We ran HSE06 on the cesium thallium indium fluoride Cs2TlInF6 (space group Fm-3m) and found that its total magnetic moment per atom is 0.0 μB/atom.

When the cesium magnesium bromide Cs2MgBr4 (space group Pnma) is calculated with DD-r2SCANH with spin-orbit coupling, the theoretical band gap E_g is 7.3 eV.

When the lithium magnesium nitride Li5Mg2N3 (space group R-3m) is calculated with r²SCAN, the cohesive energy of the solid is 3.16 eV atom⁻¹.

We ran HSE06 on the magnesium copper arsenide MgCuAs (space group P4/nmm) and found that its cell volume per atom is 17 Å^3/atom. Measurements on it find a volume of 16.31 Å³/atom (diffraction).

When the Hf-Rh compound Hf3Rh5 (space group Pbam) is calculated with r2SCAN, for the best-conducting or the mean polarisation (remark: above a zero of ε1 at 0.85 eV that is too damped to count), the first plasmon energy E_p (best-conducting or mean polarisation) is 12.17 eV.

We ran r²SCAN on the magnesium hafnium antimonide MgHfSb (space group P4/nmm) and found that its total magnetic moment per atom is 0.0 μB/atom.

We ran r²SCAN on CoSbTe (space group P213) and found that its total magnetic moment per atom is 0.0 μB/atom.

When delafossite AgFeO2 (space group R-3m) is calculated with r2SCAN, averaged at 300 K, the ⟨m_h*⟩ is 1.757 mₑ.

When SrTh2N2F4 (space group I4/mmm) (temperature: 300) is calculated with r²SCAN, the r2SCAN Boltzmann-transport lattice thermal conductivity κ_l along the best-conducting direction at 300 K is 8.48 W/(m K), the minimum over directions of the r2SCAN lattice thermal conductivity (LTC) at 300 K is 2.63 W/(m K), the lattice thermal conductivity anisotropy κ_max/κ_min at 300 K (r2SCAN) is 3.2, the isotope-pure κ_ph at T = 300 K, averaged over directions (BTE, r2SCAN) is 6.53 W/(m K), the average frequency-normalised phonon broadening at 300 K at the r2SCAN level is 2.8 % and the r2SCAN BTE coherent share of κ_lat at 300 K is 5 %.

When the barium magnesium fluoride Ba2MgF6 (space group P-3m1) is calculated with r²SCAN, the optical dielectric constant is 2.45, the lowest zone-center optical phonon frequency is 37 cm⁻¹ and the maximum phonon frequency ω_max at Γ (with NAC) is 524 cm⁻¹.

We ran r²SCAN on the Zr-Ni-Ir-Bi compound Zr3NiIr2Bi3 (space group Imm2) and found that its total magnetic moment per atom is 0.0 μB/atom.

We ran r2SCAN+rVV10 on VO2F (space group Cc) (remark: without LO-TO splitting) and found that its maximum zone-center phonon frequency (no LO-TO splitting) is 1040 cm⁻¹.

When the cesium silver gold bromide Cs2AgAuBr6 (space group I4/mmm) is calculated with HSE06, the theoretical band gap E_g is 0.9 eV.

When Tl2PdBr3F (space group Amm2) is calculated with r2SCAN+rVV10, the cell volume per atom is 28 Å^3/atom.

When CaLuO(BO3) (space group P21/m) is calculated with HSE06, on the structure from r2SCAN, of the electrons alone, at long wavelengths, the HSE06 refractive index is 1.741 and the birefringence at the HSE06 level is 0.063.

We ran r²SCAN on KSb2(PO4)(SO4)2 (space group P-1) and found that its cell volume per atom is 14 Å^3/atom.